Computed values

DD-RSH-CAM gives Cs3TeO4F in P-43m, No. 215 a computed band gap of 8.2 eV.
TPSSh predicts that GaSbSe4 in P-42c, No. 112 (on the lattice of GaPSe4) has a computed band gap of 1.9 eV.
HISS gives InAl5As3Bi3 in P3m1, No. 156 (on the lattice of InAl5As3Sb3) a computed band gap of 0.8 eV.
TASK gives rhombohedral potassium metaniobate in R3m, No. 160 a computed band gap of 3.2 eV.
HISS predicts that BeZn4STe4 in I-4, No. 82 has a computed band gap of 3.1 eV.
HSE06 gives RbRhTe2 in P-3m1 (on the lattice of KRhTe2) a computed band gap of 1.1 eV.
r²SCAN gives Cd4SSe3 in P3m1, No. 156 a computed band gap of 1.1 eV.
r²SCAN+D3(BJ) gives ZrO2 in P42/nmc a computed band gap of 4.6 eV. Experimentally, it has a band gap of 5.8 eV (tetragonal).
HSE06 gives MnPdO4 in P-1, No. 2 a computed band gap of 2.7 eV.
DD-r²SCANH predicts that BaSr2Zn3O6 in C2, No. 5 (at 1.5 GPa) has a computed band gap of 5.1 eV.
QSGW predicts that CaBi2HfO6 in R3, No. 146 has a computed band gap of 5.3 eV.
DD-r²SCANH predicts that 10H-carborundum in P3m1, No. 156 (+1% biaxial strain in the (10-10) plane, other dimensions held) has a computed band gap of 3.1 eV. Measurements on unstrained SiC (4H, P63mc) find a band gap of 3.2 eV (scanning tunnelling spectroscopy).
r²SCAN+D3(BJ) gives TiGeSi2O8 in Immm (+1.6% biaxial strain in the (001) plane) a computed band gap of 2.1 eV.
HSE06 predicts that HgAlSI in P3m1, No. 156 has a computed band gap of 1.6 eV.
DSH predicts that InHBr in Immm, No. 71 has a computed band gap of 2.5 eV.
HSE06 predicts that CrAl5 in P6322, No. 182 has a computed band gap of 0.0 eV.
HSE06 gives LiTaRuGe in F-43m a computed band gap of 1.3 eV.
GAM predicts that Sr4SbAs in Cmcm has a computed band gap of 0.0 eV.
HSE06 predicts that WNbS2Se2 in R3m, No. 160 has a computed band gap of 0.0 eV.
PBEsol gives CdZn4O5 in R3m (+1% biaxial strain in the (0001) plane) a computed band gap of 0.2 eV.
PBEsol predicts that CaTi2Pt2 in I4/mmm (on the lattice of CaZr2Pt2) has a computed band gap of 0.0 eV.
LDA predicts that In2Ge2O7 in Fd-3m has a computed band gap of 1.4 eV. When In2Ge2O7 (C2/m) is measured, the band gap is 4.43 eV.
HSE06 predicts that Ga2STe2 in Imm2, No. 44 has a computed band gap of 2.4 eV.
HSE06 predicts that Sn3TeSeI2 in Cm, No. 8 has a computed band gap of 1.1 eV.